Calculated properties

Compound & Space group & System & measured & Theory & Result \\
\hline
AgCu$_5$Sn$_2$ & Amm2 & - & - & PBEsol & lattice constant a 4.317 angstrom; b-axis length 5.633 angstrom; lattice constant c 9.625 angstrom \\
hcp cobalt metal & - & point defect Pt$_{Co}$, 6.25% Pt-doped & - & PBEsol & lattice constant a 2.483 angstrom; lattice constant c 4.000 angstrom; average bond length at the dopant site (12 nearest neighbors) 2.514 angstrom; volumetric strain based on volume per atom 3.349 % \\
Hf$_2$ZrCN$_2$ & Imm2 & - & - & PBE & lattice constant a 3.250 angstrom; b-axis length 4.586 angstrom; lattice constant c 9.769 angstrom \\
GeSi$_2$N$_4$ & Cc & point defect C$_{N}$ (site 2 of 4), 12.5% C-doped & - & PBE & lattice constant a 6.616 angstrom; b-axis length 9.585 angstrom; lattice constant c 5.628 angstrom; average bond length at the dopant site (3 nearest neighbors) 1.854 angstrom; volumetric strain based on volume per atom 2.176 % \\
MgZnSiGeO6 & R3 & Ga substituting for Mg, 1 in 4 & - & PBE & lattice constant a 4.935 angstrom; lattice constant c 14.01 angstrom; average bond length at the dopant site (6 nearest neighbors) 2.162 angstrom; volumetric strain based on volume per atom 1.788 % \\
Ag$_4$Cu$_3$Al & Pmm2 & point defect Cd$_{Ag}$ (next to 10 Ag and 2 Cu), 25% Cd-doped & - & PBEsol & lattice constant a 2.857 angstrom; b-axis length 8.819 angstrom; lattice constant c 4.727 angstrom; average bond length at the dopant site (12 nearest neighbors) 2.825 angstrom; volumetric strain based on volume per atom 2.536 % \\
TiZrPTe$_2$ & C2/m & - & - & PBE+D3(BJ) & lattice constant a 19.03 angstrom; b-axis length 3.691 angstrom; lattice constant c 6.408 angstrom; crystallographic density D$_x$ 6.315 g/cc; mean nearest-neighbor separation 2.642 angstrom; β (conventional cell) 96.38 deg \\
HP3-silicon(IV) sulfide & - & - & a = 5.42, c = 8.718 Å (diffraction) & PBE & lattice constant a 5.639 angstrom; lattice constant c 8.718 angstrom \\